Crystal  Symmetry  Case  experimental value  Method  Remark  Result
TlPaSe3  Pnma  -  -  DFT-HSE06  -  computed Eg (direct) 1.76 eV
TlInI2  Amm2  -  -  DFT-HSE06  -  computed Eg (direct) 1.96 eV
K2AgVS4  Fddd  -  -  DFT-HSE06  -  computed Eg (direct) 2.06 eV
FeCl3  Imm2  -  FeCl3 (R-3): density = 2.898 g/cm³ (298 K)  HSE06+D3  -  computed Eg (direct) 3.38 eV; mass density 2.54 g/cm^3
GdGaF6  R-3  -  -  DFT-r2SCAN  -  computed Eg (direct) 6.80 eV
Li3LaBi2  P-3m1  -  -  DFT-HSE06  -  computed Eg (direct) 1.07 eV
Bi2Si2O7  P-421m  no spin  -  DFT-r2SCAN  -  computed Eg (direct) 3.25 eV
Pd5Cl14  C2/m  -  -  DFT-HSE06  -  computed Eg (direct) 1.08 eV
TlOF  Pbcm  -  -  DFT-HSE06  -  computed Eg (direct) 0.64 eV
MoO3-II  P21/m  -  MoO3 (orthorhombic alpha-MoO3, Pnma): smallest direct gap = 3.2 eV (nanostructure, diffuse reflectance spectroscopy)  DFT-HSE06  -  computed Eg (direct) 4.26 eV
hexagonal EuCl3  -  -  -  DFT-HSE06  -  computed Eg (direct) 1.42 eV
Pb2TiSiO6  Pmn2_1  -  -  DFT-HSE06  -  computed Eg (direct) 4.48 eV
Cs3FeO5  I4/mcm  -  -  r2SCAN+U  -  computed Eg (direct) 1.03 eV
CsSrBi  F-43m  -  -  DFT-HSE06  -  computed Eg (direct) 1.49 eV
Cs2Ac3SbTe4  R-3m  -  -  r2SCAN+rVV10  -  computed Eg (direct) 1.62 eV
NaCaHoH6  P-6  -  -  DFT-HSE06  4f levels left out  computed Eg (direct) 4.76 eV